First-principles data

| Compound | Space group | Theory | Atomic volume [Å3/atom] | experiment |
|---|---|---|---|---|
| tetragonal TiFe$_6$Co | I4/mmm | r2SCAN | 12.0 | - |
| K2Sn2O3 | I213 | r2SCAN+rVV10 | 20.2 | K2Sn2O3 (R-3m): volume 21.28 Å³/atom (diffraction) |
| PtAu2S4 | Fmmm | r2SCAN+rVV10 | 26.8 | - |
| tetragonal HfPdAu | I4mm | r2SCAN | 17.5 | - |
| orthorhombic CsCuHfTe$_3$ | Cmcm | r2SCAN+rVV10 | 31.6 | - |
| rhombohedral La$_2$CuFeO$_6$ | R-3 | r2SCAN+U | 11.8 | - |
| tetragonal LiInSi$_2$N$_4$ | I-42m | r2SCAN | 10.7 | - |
| GeNbCl6F2 | C2/m | r2SCAN+rVV10 | 24.8 | - |
| LaFe6Pd2TlSb24 | R-3 | r2SCAN | 23.0 | - |
| monoclinic MgTe$_3$ | P2$_1$/m | HSEsol | 30.0 | - |
| orthorhombic Ca$_7$ZrIrZn | Cmcm | r2SCAN | 34.5 | - |
| trigonal Ti$_2$Ag$_5$B$_2$ | P-3m1 | r2SCAN | 14.6 | - |